{"compound": "AlN", "system": "sheet", "method": "DFT-PBE", "calculated bandgap [eV]": 2.89}
{"compound": "tetragonal AgCuAl4", "space_group": "P4/mmm, no. 123", "method": "SCAN", "calculated bandgap [eV]": 0.00}
{"compound": "Bi2S3", "system": "sheet, biaxial in-plane strain ε = +1%", "method": "PBE0@PBE", "calculated bandgap [eV]": 2.23}
{"compound": "trigonal TlAlPAs", "space_group": "P3m1, no. 156", "method": "DFT-HSE06", "calculated bandgap [eV]": 0.32}
{"compound": "GeSb2Se2Te2", "system": "sheet, +1.2% biaxial strain in its plane", "method": "HSEsol", "calculated bandgap [eV]": 0.68}
{"compound": "orthorhombic LiInS2", "system": "[100]–[010] shear strain: +0.75%", "method": "HSE06@PBE", "calculated bandgap [eV]": 3.12, "experimental value": "unstrained LiInS2 (Pna21): band gap = 3.6 eV"}
{"compound": "cubic CoP", "space_group": "Fm-3m, no. 225", "method": "DFT-PBEsol", "calculated bandgap [eV]": 0.00}
{"compound": "monoclinic ordered In0.125Ga0.125Al0.75N", "space_group": "Pm, no. 6", "system": "uniaxially strained by +1.2% along [010]", "method": "HSE06@PBE", "calculated bandgap [eV]": 3.82}
{"compound": "monoclinic ordered In1.5Al0.5BN3", "space_group": "Cm, no. 8", "method": "PBEsol+D3(BJ)", "calculated bandgap [eV]": 0.00}
{"compound": "monoclinic ordered In0.25Ga0.25Al0.5Sb", "space_group": "Cm, no. 8", "method": "HSE06@PBE", "calculated bandgap [eV]": 0.95}
{"compound": "ferroelectric LiNbO3", "space_group": "R3c", "system": "at 6 GPa", "method": "DFT-r2SCAN", "calculated bandgap [eV]": 3.81, "experimental value": "LiNbO3 (R3c) at ambient pressure: optical gap = 3.85 eV (optical absorption)"}
{"compound": "MgHgI4", "space_group": "P-4m2", "method": "GW (G0W0 from LDA)", "calculated bandgap [eV]": 2.90}
{"compound": "rutile TiO2", "space_group": "P42/mnm", "system": "+1.5% uniaxial strain along [001]", "method": "DFT-HSE06", "calculated bandgap [eV]": 3.38, "experimental value": "unstrained TiO2 (rutile, P42/mnm): band gap = 3.05 eV"}
{"compound": "tetragonal Sn3Zn2S5", "space_group": "I4/mmm, no. 139", "method": "DFT (LDA)", "calculated bandgap [eV]": 0.00}
{"compound": "zinc-blende CdS", "space_group": "F-43m, no. 216", "method": "LDA+U", "calculated bandgap [eV]": 0.82, "experimental value": "band gap = 2.41 eV (cubic)"}
{"compound": "tetragonal ordered Mg0.5Zn0.5O", "space_group": "P-4m2, no. 115", "system": "under biaxial strain of -2% in the (001) plane", "method": "HSE06@PBE", "calculated bandgap [eV]": 3.60, "experimental value": "Mg0.5Zn0.5O (alloy, P63mc): band gap = 4.5 eV (film)"}
{"compound": "zinc-blende GaAs", "space_group": "F-43m", "system": "-2% biaxial strain in the (110) plane", "method": "GW (G0W0 from PBE)", "calculated bandgap [eV]": 1.11, "experimental value": "unstrained GaAs (zincblende, F-43m): band gap = 1.42 eV (300 K, spectroscopic ellipsometry)"}
{"compound": "Mg7PbSe6Te2", "space_group": "Amm2", "system": "+2.4% uniaxial strain along [001]", "method": "HSE06@PBE", "calculated bandgap [eV]": 2.37}
{"compound": "tetragonal PbCuHfO4", "space_group": "I4mm, no. 107", "method": "AM05", "calculated bandgap [eV]": 0.00}
{"compound": "trigonal Ce2ZrSe6", "space_group": "P-3m1, no. 164", "method": "DFT (LDA)", "calculated bandgap [eV]": 0.00}
{"compound": "trigonal ordered GaP0.5As0.5", "space_group": "P3m1, no. 156", "method": "PBEsol0", "calculated bandgap [eV]": 2.51, "experimental value": "GaP0.5As0.5 (alloy, F-43m): band gap = 2.0 eV (300 K)"}
{"compound": "Ta3Ge2Si4", "space_group": "C2", "system": "+1% uniaxial strain along [100]", "method": "DFT-PBE", "calculated bandgap [eV]": 0.00}
{"compound": "hexagonal SiO2", "space_group": "P6522, no. 179", "system": "uniaxially strained by +0.75% along [0001]", "method": "DFT-HSE06", "calculated bandgap [eV]": 7.35, "experimental value": "unstrained SiO2 (quartz, P3121): band gap = 9.0 eV (approximate)"}
{"compound": "Hf4Se3S5", "space_group": "P3m1", "method": "DFT-HSE06", "calculated bandgap [eV]": 1.34}
{"compound": "rhombohedral ordered BiSbSe1.5Te1.5", "space_group": "R3m, no. 160", "system": "uniaxially strained by +1% along [1-100]", "method": "PBE+D3(BJ)", "calculated bandgap [eV]": 0.20}
{"compound": "Fe7Co4Ni3", "space_group": "P4/mmm", "system": "+2% uniaxial strain along [001], other dimensions held", "method": "DFT-PBE", "calculated bandgap [eV]": 0.00}
{"compound": "orthorhombic Pb3HfTi2O9", "space_group": "Cmmm, no. 65", "method": "SCAN", "calculated bandgap [eV]": 2.46}
{"compound": "tetragonal FePd6Au", "space_group": "P4/mmm, no. 123", "system": "+1.5% (110) biaxial strain, out-of-plane dimension fixed", "method": "DFT-PBEsol", "calculated bandgap [eV]": 0.00}
{"compound": "NaCO2", "space_group": "P21/c", "system": "+1% uniaxial strain along [010]", "method": "HSE06@PBE", "calculated bandgap [eV]": 5.18}
{"compound": "orthorhombic BiSbO4", "space_group": "Cmmm, no. 65", "method": "WC", "calculated bandgap [eV]": 0.93}
{"compound": "AuAg3In3Ga", "space_group": "Amm2", "system": "-1% biaxial strain in the (010) plane", "method": "rSCAN", "calculated bandgap [eV]": 0.00}
{"compound": "monoclinic In2Hf2O7", "space_group": "C2/m, no. 12", "system": "at a pressure of 6 GPa", "method": "DFT (LDA)", "calculated bandgap [eV]": 0.32}